Simulation summary

| crystal | space group | case | functional | remark | result | experiment |
|---|---|---|---|---|---|---|
| polar orthorhombic ZrO2 | - | - | PBEsol | - | volume 11.2 Å³ per atom | volume = 11.28 Å³/atom (diffraction) |
| vacancy-ordered double perovskite Cs2SnI6 | - | - | r2SCAN+D3(BJ)-ATM | - | energy of formation -1.32 eV per atom | - |
| AlB2-type TiB2 | - | - | LDA | - | volume 8.2 Å³ per atom | volume = 8.55 Å³/atom (diffraction) |
| Fe3Al2Si4 | Cmcm, #63 | - | PBEsol | - | energy of formation -0.53 eV per atom | - |
| Hf2TiCrN4 | Pmm2, #25 | -0.8% (100) biaxial strain | HSE06 | - | net moment 0.36 μB per atom | - |
| Mg2SSe | I-42d, #122 | - | r²SCAN | - | bulk modulus 56 GPa | - |
| Ga4SbAs3 | Pm, #6 | - | PET-OMat-S+D3(BJ) (machine-learned potential) | - | volume 24.4 Å³ per atom | - |
| n = 3 Ruddlesden–Popper Sr4Ti3O10 | - | at 6 gigapascals | r²SCAN | - | change in volume -3.351 % | - |
| C14H4S12 | P-1, #2 | -2% (001) biaxial strain | r2SCAN+D3(BJ) | - | longest distance from H to its first shell of neighbours 1.083 Å; strain normal to the (001) plane 1.617 % | - |
| Li2SnGeS4 | Cm | -1.5% biaxial strain in the (100) plane | LDA | doubtful | hole mass (harmonic mean over directions) 0.577 m_e | - |
| ScGaCl6 | C2 | - | HSE06+BSE | - | binding energy of the lowest direct exciton 1.406 eV; energy of the lowest bright exciton 3.583 eV; onset of strong absorption (10 per μm) 3.474 eV; reflectance at 589 nm 10.98 %; refractive index at 589 nm 1.991 | - |
| C2F4 | P21/c | at 2 GPa | GW (G0W0 from r2SCAN) | - | computed smallest direct gap 8.954 eV | - |
| Sr2SnO4 | P42/ncm, #138 | +2.4% (001) biaxial strain | r²SCAN | - | volume 15.4 Å³ per atom | - |
| WO3 | Pm-3m | - | MN12-SX | doubtful | hole mass (harmonic mean over directions) 1.594 m_e | - |
| WPd2NiGe2 | P-4m2 | at 3 GPa | r²SCAN | - | density of states within about 0.2 eV of the Fermi level 0.958 states/eV per atom | - |
| La2Au2CuPt3 | Cm, #8 | +1.2% (001) biaxial strain | r²SCAN | - | lattice constant a 10.96 Å; lattice constant b 4.400 Å; lattice constant c 6.861 Å; density 13.25 g/cm³; mean distance to the nearest neighbour 2.706 Å; shortest distance from Pt to its first shell of neighbours 2.512 Å | - |
| BaMg2La | Fm-3m | - | HSE06 | - | computed band gap 0.00 eV | - |
| Nb3Mo2Ru | Cmmm, #65 | - | r²SCAN | - | lattice constant a 4.519 Å; lattice constant b 13.59 Å; lattice constant c 6.401 Å; density 9.660 g/cm³; mean distance to the nearest neighbour 2.762 Å; shortest distance from Ru to its first shell of neighbours 2.764 Å | - |
| Ca2ZrSnS6 | P21/c, #14 | (001) plane strained biaxially by +1.6%, remaining dimensions unchanged | r²SCAN | - | computed smallest direct gap 0.869 eV | - |
| Ca2PtAu | Amm2, #38 | - | r²SCAN | - | lattice constant a 4.477 Å; lattice constant b 3.955 Å; lattice constant c 10.79 Å; density 8.211 g/cm³; mean distance to the nearest neighbour 2.919 Å; shortest distance from Ca to its first shell of neighbours 3.015 Å | - |
| zinc-blende HgTe | - | (110) plane strained biaxially by -3%, remaining dimensions unchanged | LDA | - | energy relative to the unstrained cell 22.01 meV/atom; mean in-plane stress, positive in tension -3.694 GPa | - |
| AgPt7 | R-3m | - | EAM (force field) | - | lowest optical phonon at the zone centre (negative if imaginary) 24.93 cm⁻¹ | - |
| HfSn2PtSe8 | P2/m, #10 | - | r2SCAN+rVV10 | - | mean electron mass 0.48 electron masses | - |
| GaAlBSb3 | Cm, #8 | - | SevenNet-0 (machine-learned potential) | - | energy of formation 0.12 eV per atom | - |